DFT results

Q: What does DFT (r2SCAN) give for the PbFCl-type FSY (100) surface (3.7 Å film)?
A: The electron affinity is 3.13 eV.

Q: What does hybrid DFT (HSE06) give for Au$_2$InNi (I4/mmm) (remark: doubtful: it includes the strain energy of another functional's geometry)?
A: The energy of formation is -0.08 eV/atom.

Q: What does TM give for the Au$_2$Pt (0001) surface (P$\bar{3}$m1) (14.1 Å film)?
A: The density of states within about 0.2 eV of the Fermi level is 0.437 states/eV per atom.

Task: estimate the MACE-MPA-0 (machine-learned potential) result for RbSb2 (C2/m).
Answer: energy of formation -0.29 eV/atom

Q: What does hybrid DFT (HSE06) give for neutral Rh on the Pd site (RhPd) in Pd$_3$Rh (Pm$\bar{3}$m) (32-atom cell, Rh-rich) (remark: doubtful: it includes the strain energy of another functional's geometry)?
A: The defect formation energy is 0.33 eV.

Q: What does DFT (r2SCAN) give for a neutral Ag monovacancy (VAg) in AgBa$_2$Cu (P$\bar{1}$) (32-atom cell, from the pure elements)?
A: The defect formation energy is 0.79 eV.

Q: What does revPBE0 give for Ag$_3$NbSe$_2$Te$_2$ (Cmm2)?
A: The calculated widest gap near the Fermi level is 2.441 eV and the calculated gap between filled and empty levels is 2.441 eV.

Q: What does PET-MAD-S 1.6 (machine-learned potential) give for a B substitutional on C (BC) (site 3 of 4) in C$_6$Ti$_5$Zr (P4/mmm) (1 in 24)?
A: The substitution energy is 1.62 eV.

Q: What does hybrid DFT (HSE06) give for Ga$_2$La (P6/mmm)?
A: The volume is 24.0 Å³/atom.
Experimentally, it has a volume of 23.79 Å³/atom (diffraction).

Q: What does hybrid DFT (HSE06) give for an Ag substitutional on Ca (AgCa) in a sheet of CaIMgSb (1 in 8)?
A: The calculated widest gap near the Fermi level is 1.567 eV and the calculated gap between filled and empty levels is 0.000 eV.

Task: estimate the DFT (r2SCAN) result for Pd8Te (I4/mmm).
Answer: calculated band gap 0.00 eV

Task: estimate the LAK result for BBrMg$_2$N$_2$ (C2/c).
Answer: calculated smallest direct gap 4.673 eV

Task: estimate the rev-vdW-DF2 result for neutral Ir on the La site (IrLa) in Ge$_2$IrLaSi (I4mm) (25-atom cell, from the pure elements) (remark: doubtful: it includes the strain energy of another functional's geometry).
Answer: defect formation energy 5.26 eV

Task: estimate the hybrid DFT (HSE06) result for the AgHfInS$_3$ (010) surface (Cmcm) (15.0 Å film).
Answer: electron affinity 4.28 eV

Q: What does DFT-PBEsol give for the (110) surface of Ti5Zn4Al (P4/mmm) (5.9 Å film)?
A: The density of states within about 0.2 eV of the Fermi level is 1.318 states/eV per atom and the largest spin moment on one atom is 0.000 μB.

Q: What does hybrid DFT (HSE06) give for the CuRu$_6$Ta$_5$ (001) surface (Immm) (6.6 Å film)?
A: The calculated band gap is 0.00 eV.

Q: What does DFT-PBEsol give for the (100) surface of W2Cr (I4/mmm) (7.6 Å film)?
A: The net moment is 0.27 μB/atom.

Q: What does DFT (r2SCAN) give for Au$_2$SrZn$_2$ (I4/mmm)?
A: The lattice constant a is 4.260 Å and the lattice constant c is 11.75 Å.

Task: estimate the DFT (r2SCAN) result for a Se substitutional on P (SeP) (site 2 of 2) in MgP$_2$ (Pna2$_1$) (1 in 16).
Answer: substitution energy 0.70 eV

Q: What does hybrid DFT (HSE06) give for the melilite-type Ba$_2$CuGe$_2$O$_7$ (100) surface (8.5 Å film)?
A: The mean distance to the nearest neighbour is 1.853 Å, the distance between the film's outermost nuclei is 6.999 Å and the shortest distance between two atoms is 1.662 Å.

Q: What does hybrid DFT (HSE06) give for BF$_3$Na$_2$O$_4$S (P$\bar{1}$)?
A: The calculated widest gap near the Fermi level is 7.813 eV and the calculated gap between filled and empty levels is 7.813 eV.

Q: What does HSE12s give for a Li substitutional on Zn (LiZn) in IrSrZn$_2$ (P6$_3$/mmc) (1 in 16) (remark: doubtful: this method may have relaxed the cell to another structure than the given one)?
A: The density of states within about 0.4 eV of the Fermi level is 0.419 states/eV per atom.

Task: estimate the DFT-PBEsol result for O$_3$TeZn (Pnma).
Answer: bulk modulus 104 GPa

Q: What does HISS give for the (10-10) surface of BaMnP2Se8 (P-3) (5.3 Å film)?
A: The largest spin moment on one atom is 4.234 μB.

Task: estimate the PBEsol+DMFT result for the neutral C interstitial (C$_{i}$) in AuInPd$_2$ (P4/mmm) (32-atom cell).
Answer: largest lasting moment of a d shell in the paramagnet 0.018 μB and largest instantaneous moment of a d shell 0.777 μB

Q: What does hybrid DFT (HSE06) give for a neutral Mn vacancy (site 1 of 2) in Mn3PtN (P-4m2) (40-atom cell, from the pure elements) (remark: doubtful: it includes the strain energy of another functional's geometry)?
A: The defect formation energy is 1.55 eV.

Q: What does DFT (r2SCAN) give for Ge substituting for P (site 3 of 4) in In4Al3P4As3 (Cm) (1 in 12)?
A: The lattice constant a is 7.108 Å, the lattice constant b is 4.104 Å, the lattice constant c is 23.75 Å, the mean distance from the doped site to its 4 nearest neighbours is 2.542 Å and the change in volume per atom is 0.589 %.

Task: estimate the hybrid DFT (HSE06) result for the C$_4$Si$_3$W (010) surface (Cm) (4.6 Å film).
Answer: calculated smallest direct gap 0.601 eV

Task: estimate the DFT (r2SCAN) result for the (001) surface of Sc2Se3 (Fddd) (17.1 Å film).
Answer: ionization energy 5.49 eV

Q: What does DFT (r2SCAN) give for HgMgO$_2$ (R$\bar{3}$m)?
A: The shear modulus (Hill average) is 29.67 GPa, the Young's modulus (Hill average) is 81.49 GPa and the Poisson's ratio (Hill average) is 0.373.

Q: What does rev-vdW-DF2 give for Bi$_3$Ge$_2$SbTe$_8$ (Pm)?
A: The volume is 32.2 Å³/atom.

Q: What does DFT (r2SCAN) give for an Ag substitutional on Au (AgAu) in AuC$_2$K (P4/mmm) (1 in 8)?
A: The substitution energy is 0.77 eV.